KLaIrO4 in No. 107
functional: rSCAN
remark: doubtful: it includes the strain energy of another functional's geometry
formation energy: -2.1 eV per atom

lanthanum scandate in No. 140
functional: vdW-DF
formation energy: -3.8 eV per atom

CrHfCN in No. 8
functional: DFT-PBEsol
formation energy: -0.9 eV per atom

Zr3TiO8 in No. 115
functional: PW91
remark: doubtful: it includes the strain energy of another functional's geometry
formation energy: -3.5 eV per atom

TaW2N3 in Cm
functional: revTPSS
remark: doubtful: it includes the strain energy of another functional's geometry
formation energy: -0.5 eV per atom

GaInO3 in Cm
functional: RPBE
remark: doubtful: it includes the strain energy of another functional's geometry
formation energy: -1.4 eV per atom

TaTiO4 in No. 113
functional: DFT-PBEsol
formation energy: -3.0 eV per atom

VMo3Ge4Si4 in No. 44
functional: DFT (LDA)
remark: doubtful: it includes the strain energy of another functional's geometry
formation energy: -0.3 eV per atom

K3NiSi2O7 in P63/mmc
functional: PBE+U
formation energy: -2.4 eV per atom

CaTiS3 in P4mm
functional: DFT-PBEsol
remark: doubtful: it relaxed to a cell whose proportions differ from the given one's by over 8%
formation energy: -1.5 eV per atom

Pb4S2SeTe in Pm
functional: r2SCAN+rVV10
formation energy: -0.6 eV per atom

TiC2O6 in No. 5
functional: MS2
remark: doubtful: it includes the strain energy of another functional's geometry
formation energy: -1.7 eV per atom

strontium hafnium selenide in No. 221
functional: DFT-PBEsol
formation energy: -1.4 eV per atom

hafnium titanate in No. 125, Pban symmetry before relaxation
functional: DFT-PBEsol
formation energy: -3.4 eV per atom
expt.: HfTiO4 (orthorhombic alpha-PbO2 type, disordered, Pbcn): formation enthalpy -2034 kJ/mol (powder, 298 K, oxide-melt solution calorimetry with tabulated oxide enthalpies)

WIrCoNi in No. 47
functional: TPSS
formation energy: -0.1 eV per atom

InGa2N2As in No. 44
functional: DFT-PBEsol
formation energy: -0.1 eV per atom

LiCu3In2 in P-6m2
functional: MACE-MPA-0 (machine-learned potential)
formation energy: 0.1 eV per atom

VReIrPt in No. 25
functional: DFT-PBE
formation energy: -0.4 eV per atom

Dion–Jacobson rubidium calcium niobate
functional: MACE-MPA-0 (machine-learned potential)
formation energy: -2.8 eV per atom

HfZrN2 in No. 123
functional: DFT-PBE
formation energy: -1.8 eV per atom

rock-salt SnP in Fm-3m
functional: vdW-DF-C09
formation energy: -0.1 eV per atom

HfZr4N5 in C2/m
functional: SevenNet-l3i5 (machine-learned potential)
formation energy: -1.7 eV per atom

Cd2HgZnS4 in No. 156
functional: DFT-r2SCAN
formation energy: -0.7 eV per atom

Zr3TiN2 in No. 74, atomic ordering with Imm2 symmetry
functional: DFT-PBE
formation energy: -1.2 eV per atom

CoPt2Al2 in No. 44
functional: DFT-PBEsol
formation energy: -0.5 eV per atom

Mg2AlTaO6 in No. 225
functional: MACE-MPA-0 (machine-learned potential)
formation energy: -2.7 eV per atom

Al2PBi in No. 160
functional: RPBE
remark: doubtful: it includes the strain energy of another functional's geometry
formation energy: -0.1 eV per atom

Mo2S3Te in No. 187, 12% unlike-species pairs, P3m1 ordering
functional: PET-OMAD-S (machine-learned potential)
remark: doubtful: it includes the strain energy of another functional's geometry
formation energy: -0.7 eV per atom

Hf3NbN2 in No. 38
functional: MACE-MPA-0 (machine-learned potential)
formation energy: -1.2 eV per atom

NbTaO4 in No. 8
functional: DFT-PBE
remark: doubtful: it includes the strain energy of another functional's geometry
formation energy: -2.3 eV per atom

SbGa2P2As in No. 44
functional: PET-MAD-S 1.6 (machine-learned potential)
formation energy: 0.0 eV per atom

MgCo3O4 in No. 6
functional: DFT-PBEsol
formation energy: -1.1 eV per atom